DFT results

Q: What does r2SCAN+rVV10 give for orthorhombic SrIrIn2 (space group Cmcm)?
A: The net spin moment is 0.00 Bohr magnetons per atom.

Task: estimate the phonons at Γ and the response to a field (r2SCAN+rVV10) result for Sr-åkermanite (Sr2MgSi2O7) (space group P-421m).
Answer: AMSET input static dielectric constant ε0 7.6 and effective polar optical phonon energy 50 meV

Q: What does HSE06 give for monoclinic Mg2CdZn2Te5 (space group C2)?
A: The net spin moment is 0.00 Bohr magnetons per atom.

Task: estimate the r2SCAN+rVV10 result for the (10-14) surface plane of rhombohedral CaErTe2 (space group R-3m).
Answer: specific surface energy 0.55 J/m2

Q: What does PBEsol give for Ca2CoTaO6 (space group P21/m)?
A: The shear modulus μ is 102 GPa and the tensile modulus is 259 GPa.

Q: What does r²SCAN give for the (10-11) surface plane of rhombohedral Ti5VFe4 (space group R-3m)?
A: The specific surface energy is 2.42 J/m2.

Task: estimate the r²SCAN result for the (001) surface plane of monoclinic NdCuTe2 (space group P21/c).
Answer: specific surface energy 0.42 J/m2

Task: estimate the r²SCAN result for cubic Cu4HfSe4 (space group P-43m).
Answer: formation enthalpy -0.57 eV/atom

Task: estimate the r2SCAN+D4 result for trigonal HgP2 (space group P-3m1).
Answer: calculated band-gap energy 0.32 eV

Task: estimate the r2SCAN+rVV10 result for beta-GaSe (space group P63/mmc).
Answer: κph,a (300 K, r2SCAN BTE) 26.69 W m-1 K-1, lattice thermal cond. κ_latt ∥ b (T = 300 K, r2SCAN, Boltzmann eq.) 26.69 W m-1 K-1, c-axis lattice thermal conductivity at room temperature from the Boltzmann transport equation with r2SCAN 1.89 W m-1 K-1, κ-weighted median phonon MFP (r2SCAN, BTE, 300 K) 137.8 nm, direction-averaged phonon thermal conductivity of the isotopically pure crystal at room temperature from the Boltzmann transport equation with r2SCAN 19.39 W m-1 K-1 and r2SCAN BTE 4ph share of heat-carrying phonon scattering at room temperature 9.3 %
Measurements on GaSe (P-6m2) find a thermal conductivity of 2 W/(m K) (single crystal, along c, 300 K, read from curves of Guseinov & Rasulov 1966). Measurements on GaSe (phase not stated) find a thermal conductivity of 9 W/(m K) (in the basal plane).

Q: What does AMSET without the carriers' screening of phonons (r2SCAN's bands fitted to HSE06's, with spin-orbit coupling) give for trigonal Cd3Te2S (space group P3m1)?
A: The ratio of POP to total scattering rate for holes in the pristine crystal at T = 600 K is 93 %, the p-type power factor anisotropy at 600 K (AMSET, best-axis peak over worst-axis value at the same doping) is 60.7, the peak thermoelectric power factor (PF) for holes along the most favorable axis calculated with AMSET at 600 K is 6.8 μW/(cm K²), the p-type conductivity at p = 10¹⁹ cm⁻³ and 600 K (AMSET) is 40 S/cm and the μh (p = 10¹⁹ cm⁻³, 600 K, AMSET) is 25 cm2/V·s.

Q: What does r2SCAN+rVV10 give for hexagonal Mg4TeSe2S (space group P63/mmc)?
A: The shear modulus μ is 42 GPa and the tensile modulus is 105 GPa.

Task: estimate the r²SCAN result for the (001) surface plane of tetragonal Cu2InGaS4 (space group I-42m).
Answer: specific surface energy 0.40 J/m2

Q: What does r²SCAN give for cubic Nb4Co2N (space group Fd-3m)?
A: The volume is 13.9 Å³ per atom.

Q: What does a learned potential, Reuss's bound at 300 K, on a structure that the potential relaxed and DFT didn't give for tetragonal AgMg2GaTe4 (space group I-42m)?
A: The Reuss-averaged bulk modulus BR at room temperature (ML potential) is 43.2 GPa.

Task: estimate the r2SCAN+U result for the (10-13) surface plane of hexagonal Mg2Ti3O8 (space group P63mc).
Answer: specific surface energy 1.15 J/m2